{"compound": "VPd14Al", "space_group": "P4/mmm", "system": "neutral V-on-Pd antisite (site 4 of 5), 32-atom cell", "method": "r2SCAN", "mean outward relaxation of the nearest neighbours around the defect [Å]": -0.008, "largest displacement of a host atom [Å]": 0.111}
{"compound": "KSO4", "space_group": "P-1, triclinic", "method": "HLE17", "computed bandgap energy [eV]": 4.31}
{"compound": "MgLaZnIn(110) surface", "space_group": "F-43m, cubic", "system": "7.7 Å slab", "method": "HSE06", "E_vac − E_F [eV]": 3.78}
{"compound": "CoSn2", "space_group": "I4/mcm, tetragonal", "system": "Nb_Sn, Nb doping level: 6.25%", "method": "rSCAN", "electronic density of states near the Fermi level (within about 0.4 eV) [states/eV per atom]": 0.533}
{"compound": "BaCdOSe", "space_group": "P63mc, hexagonal", "system": "Cd_i⁰, 32-atom supercell, referenced to the pure elements", "method": "MACE-MPA-0 (machine-learned potential)", "defect formation energy [eV]": 2.16}
{"compound": "CaMg2Au2", "space_group": "P2/m", "system": "Ag substituting for Au, 1 in 12", "method": "r2SCAN", "electronic density of states near the Fermi level (within about 0.4 eV) [states/eV per atom]": 0.435}
{"compound": "HfTa4C5", "space_group": "I4/m, tetragonal", "method": "PBEsol", "single-crystal elastic constant C33 [GPa]": 752.2, "single-crystal elastic constant C44 [GPa]": 187.7, "Poisson's ratio (Voigt–Reuss–Hill average)": 0.214, "aggregate compressional wave velocity V_P [km/s]": 6.651, "v_t (polycrystal) [km/s]": 4.012, "θ_D^el [K]": 591.1}
{"compound": "rock-salt MgSe", "space_group": "Fm-3m", "observed": "MgSe (zinc blende, F-43m): band gap 4.05 eV (300 K)", "method": "GW (G0W0@HSE06)", "computed largest spacing between adjacent energy levels near the Fermi level [eV]": 2.965, "computed E_LUMO − E_HOMO [eV]": 2.965}
{"compound": "Fe3IrSi4", "space_group": "R3, rhombohedral", "system": "Al_Si (next to 6 Fe, 1 Ir and 6 Si), sublattice concentration 1/16", "method": "optB86b-vdW", "remark": "doubtful: it includes the strain energy of another functional's geometry", "ΔE_sub [eV]": 0.27}
{"compound": "Ba3Mg4La(110) surface", "space_group": "P4/mmm, tetragonal", "system": "11.7 Å slab", "method": "PBEsol", "electronic density of states near the Fermi level (within about 0.2 eV) [states/eV per atom]": 1.210}
{"compound": "Mg3Cd3S5Te", "space_group": "Cm, monoclinic", "system": "V_Mg⁰ (next to 4 S), 36-atom supercell, referenced to the pure elements", "method": "LDA", "remark": "doubtful: it includes the strain energy of another functional's geometry", "defect formation energy [eV]": 5.57}
{"compound": "SrBPO5", "space_group": "P3121", "system": "neutral O vacancy (next to 1 B and 1 P), 24-atom cell", "method": "HISS", "computed largest spacing between adjacent energy levels near the Fermi level [eV]": 7.325, "computed E_LUMO − E_HOMO [eV]": 7.325}
{"compound": "CuNi3Sn2Sb", "space_group": "Cm", "method": "PBEsol", "wavenumber of the lowest-lying optical phonon at the Brillouin zone centre (negative if imaginary) [cm^-1]": 83.36}
{"compound": "SrAu2Al2(100) surface", "space_group": "I4/mmm, tetragonal", "system": "8.6 Å slab", "method": "HSE06", "E_vac − E_F [eV]": 3.65}
{"compound": "tetragonal SrTiO3", "space_group": "I4/mcm", "system": "Br substituting for O (6-fold site), 1 in 24", "observed": "SrTiO3 (perovskite, I4/mcm): band gap 3.25 eV (single crystal, 8 K, time-gated photoluminescence)", "method": "HSE06", "computed largest spacing between adjacent energy levels near the Fermi level [eV]": 3.098, "computed E_LUMO − E_HOMO [eV]": 0.000}
{"compound": "ordered Hf0.6Zr0.4S0.4Se1.6", "space_group": "Cm, monoclinic", "method": "MACE-MPA-0+D3(BJ) (machine-learned potential)", "remark": "without LO-TO splitting", "highest Γ-point phonon frequency [cm^-1]": 292}
{"compound": "Pd3Ge4(11-20) surface", "space_group": "R-3m, rhombohedral", "system": "7.9 Å slab", "method": "LDA", "electronic density of states near the Fermi level (within about 0.2 eV) [states/eV per atom]": 0.485}
{"compound": "La3Te2S", "space_group": "P-3m1, trigonal", "method": "SevenNet-0 (machine-learned potential)", "remark": "without LO-TO splitting", "highest Γ-point phonon frequency [cm^-1]": 206}
{"compound": "LiLa2CuO2S2", "space_group": "P-4m2, tetragonal", "system": "Mg_Cu, sublattice concentration 1/4", "method": "PBEsol", "ΔE_sub [eV]": 0.40}
{"compound": "CoTi2S4(100) surface", "space_group": "C2/m, monoclinic", "system": "11.0 Å slab", "method": "PBEsol+DMFT", "largest local d moment surviving at long times in the paramagnet [Bohr magnetons]": 0.538, "highest instantaneous on-site magnetic moment of the d electrons [Bohr magnetons]": 1.601, "mass enhancement factor": 1.506}
{"compound": "ordered Mg0.75Hg0.25Se", "space_group": "Cm, monoclinic", "method": "HSE06", "computed bandgap energy [eV]": 1.60}
{"compound": "RuCoAl", "space_group": "F-43m, cubic", "method": "r2SCAN", "electronic density of states near the Fermi level (within about 0.4 eV) [states/eV per atom]": 0.615, "spin polarisation near the Fermi level [%]": -35.66, "highest spin moment of any atom [Bohr magnetons]": 1.961}
{"compound": "Sc2O", "space_group": "I41/amd", "system": "(101) surface, 11.9 Å film", "method": "MACE-MPA-0 (machine-learned potential)", "surface energy per unit area [J/m2]": 1.33}
{"compound": "BaZnIn4", "space_group": "Cmcm, orthorhombic", "method": "PBEsol", "E_form [eV atom⁻¹]": -0.29}